DFT results

* Sc2CoIn (P4/mmm, No. 123), -1% biaxial strain in the (100) plane: HSE06 mean density of states in a window of roughly ±0.2 eV centred on E_F 0.361 states/eV per atom, spin polarisation of the electronic states near the Fermi level -2.08 %, largest single-site spin moment (m_max) 1.821 Bohr magnetons, total energy per atom referenced to zero strain 1.207 meV/atom, average in-plane stress (σ_xx + σ_yy)/2 (tensile > 0) -1.168 GPa
* CoPtSi4 (P4/mmm, No. 123), at 12 GPa: r2SCAN atomic volume 13.3 A^3/atom
* SnWS4 (R3m, No. 160): LDA atomic volume 19.0 A^3/atom
* CsRbLi2S2 (P4mm, No. 99): HSE06 atomic volume 25.1 A^3/atom
* Bi2O2Se (I4/mmm, No. 139), +3% biaxial strain in the (110) plane: WC atomic volume 19.0 A^3/atom; vs lab value: unstrained Bi2O2Se (I4/mmm): volume 18.49 Å³/atom (diffraction)
* PbGeSi4 (P3m1): r2SCAN atomic volume 23.4 A^3/atom
* MoNiAu2 (P4mm, No. 99): LDA mean density of states in a window of roughly ±0.2 eV centred on E_F 0.672 states/eV per atom, mean carrier speed at the Fermi energy 4.058 10⁵ m/s
* Al5P3AsSb (R3m, No. 160): GFN1-xTB (tight binding) (remark: without LO-TO splitting) highest phonon wavenumber at q = 0 (without LO–TO splitting) 464 1/cm
* Gd2Si2O7 (C2/m, No. 12), at 20 GPa: rigid-ion Morse (force field) (remark: doubtful: it relaxed to a cell whose proportions differ from the given one's by over 8%) atomic volume 11.9 A^3/atom; vs lab value: Gd2Si2O7 (P-1) at ambient pressure: volume 12.29 Å³/atom (diffraction)
* Rb2H2S (I4/mmm): PBEsol G_VRH 8.09 GPa, aggregate Young's modulus Y (VRH) 21.17 GPa, elastic stiffness constant C11 34.44 GPa, elastic stiffness constant C12 13.70 GPa, elastic stiffness constant C13 9.70 GPa
* Ga4Al3NAs6 (R3m, No. 160): HSE06 atomic volume 21.1 A^3/atom
* Cs2RbTlCl4 (I4/mmm, No. 139), -1% uniaxial strain along [001]: PBEsol (remark: without LO-TO splitting) highest phonon wavenumber at q = 0 (without LO–TO splitting) 147 1/cm
* Pd2Au2Sn (I4/mmm, No. 139): HSE06 calculated bandgap 0.00 eV
* MgMoAu2 (P4/mmm, No. 123): PBEsol crystal density 13.07 g/cc, mean nearest-neighbour (NN) spacing 2.833 Å, a 2.833 Å, c lattice constant 8.140 Å, average Au-site bond length (12 nearest neighbors) 2.848 Å
* Ti2MoAl5 (Pmmm): r2SCAN crystal density 4.372 g/cc, mean nearest-neighbour (NN) spacing 2.722 Å, a 3.794 Å, lattice parameter b 4.056 Å, c lattice constant 8.061 Å, average Mo-site bond length (12 nearest neighbors) 2.801 Å
* double perovskite Sr2AlNbO6, +3% biaxial strain in the (111) plane: LDA atomic volume 11.9 A^3/atom
* Ga4CN2O (I-42m, No. 121), on the lattice of Al4CN2O: sX-LDA calculated bandgap 2.84 eV
* Na2Li2ZrO4 (C2/m, No. 12): PBEsol (remark: without LO-TO splitting) highest phonon wavenumber at q = 0 (without LO–TO splitting) 618 1/cm
* CsKZn2P2 (P-3m1, No. 164): PBEsol elastic stiffness constant C13 10.73 GPa, elastic stiffness constant C33 58.07 GPa, elastic stiffness constant C44 17.59 GPa, Hill-averaged Poisson ratio 0.219, polycrystalline longitudinal elastic wave velocity v_l 4.417 km s⁻¹, polycrystalline shear wave velocity 2.650 km s⁻¹
* CaBeSi2As4 (I-4): PBEsol bulk elastic modulus 62 GPa
* PtPd2Zn (Pmmm, No. 47): r2SCAN λ_ep 0.467, conduction-electron mean free path at room temperature 6.715 nm
* TaMo3Se7Te (P3m1, No. 156), at 4.5 GPa: BEEF-vdW atomic volume 20.6 A^3/atom
* Ba2Ir2CoRhB4 (C222): HSEsol mean density of states in a window of roughly ±0.4 eV centred on E_F 0.171 states/eV per atom, G_VRH 66.61 GPa, aggregate Young's modulus Y (VRH) 166.0 GPa, highest phonon frequency at q = 0 for the cell used in the calculation 774.4 1/cm, formation energy referenced to the I-4m2 phases of BaIrRhB2 and BaIrCoB2 1.821 meV/atom, Hill-averaged Poisson ratio 0.246
* TaTiCrRu (P4mm, No. 99): r2SCAN atomic volume 14.8 A^3/atom